First-principles data

Crystal	Symmetry	Case	Theory	Remark	Formation energy from the elements [eV per atom]	experiment
CuCo₂GaO₄	C2/m	-	LDA	-	-1.23	-
Zr₃CN₂	C2/m	C2/m order with 44% unlike pairs	r2SCAN	doubtful: it includes the strain energy of another functional's geometry	-1.73	-
HfCrTaN₃	P3m1	-	PET-OMat-S (machine-learned potential)	-	-1.07	-
L12 FePt₃	-	-	revPBE	not the ground state	-0.23	formation enthalpy -82.6 kJ/mol, or -0.214 eV per atom (give or take 0.024)
PbCdSSe	Pmm2	-	r2SCAN	doubtful: it includes the strain energy of another functional's geometry	-0.61	-
corundum-type Ga₂O₃	-	-	BLYP	doubtful: it includes the strain energy of another functional's geometry	-1.84	Ga2O3 (C2/m): formation enthalpy -1080 kJ/mol (298 K)
ZrNb₇N₈	Pmmm	-	vdW-DF-C09	-	-1.56	-
Lu₂PN	P4/mmm	-	PET-OMat-S (machine-learned potential)	-	-1.41	-
PtPb₃Se₃Te	P4/mmm	-	PW91	doubtful: it includes the strain energy of another functional's geometry	-0.22	-
BaSc₂HfO₆	P4/mmm	-	SevenNet-0 (machine-learned potential)	-	-2.91	-
In₅AlP₆	Cm	-	PBEsol	-	-0.26	-
HfTiGe₂O₈	I4̄2m	-	MACE-MPA-0 (machine-learned potential)	-	-2.44	-